formula; symmetry; case; theory; remark; result; measured
PbTe; P6_3/mmc; temperature: 600, bands: hse06; Boltzmann transport at a constant relaxation time (r2SCAN's bands fitted to HSE06's, with spin-orbit coupling); -; Seebeck coefficient without doping at 600 K -78 μV/K; -
PtWN2; P-6m2; -; DFT (r2SCAN); -; volume 11.6 Å³ per atom; -
LiGaTeS; Cc; -; hybrid DFT (HSE06); -; computed band gap 3.04 eV; -
NaAlSeS; Cc; -; r2SCAN+rVV10; -; volume 23.8 Å³ per atom; -
B2 PdBe; -; -; r2SCAN+rVV10, for the best-conducting or the mean polarisation; above a zero of ε1 at 4.88 eV that is too damped to count; energy of the lowest plasmon for the best-conducting or the mean polarisation 15.75 eV; -
K3InP2; Ibam; -; hybrid DFT (HSE06); -; computed least direct gap 1.65 eV; -
K2Ta2WO9; P3; -; DFT (r2SCAN); -; "density 6.77 g/cm³; energy above competing phases 31 meV/atom; cohesive energy 6.40 eV/atom"; -
Ca2Nb2O7; Cc; -; DFT (r2SCAN); -; formation energy -3.16 eV per atom; Ca2Nb2O7 (P21): formation enthalpy = -3346 kJ/mol (298.15 K)
Rh2FeGe; I4/mmm; -; DFT (r2SCAN); -; volume 13.5 Å³ per atom; -
lautite (CuAsS); Pnma; -; HSE06 with spin-orbit coupling; -; "excess of the least direct gap over the band gap by HSE06 with spin-orbit coupling 0.36 eV; narrowing of HSE06's band gap by spin-orbit coupling 0.01 eV"; -
CaTlGa; P-6m2; -; DFT-PBE; -; formation energy -0.37 eV per atom; -
MgPtH; P4/mmm; -; DFT-PBEsol; -; "density 10.64 g/cm³; states at Fermi level 0.22 per eV per atom"; -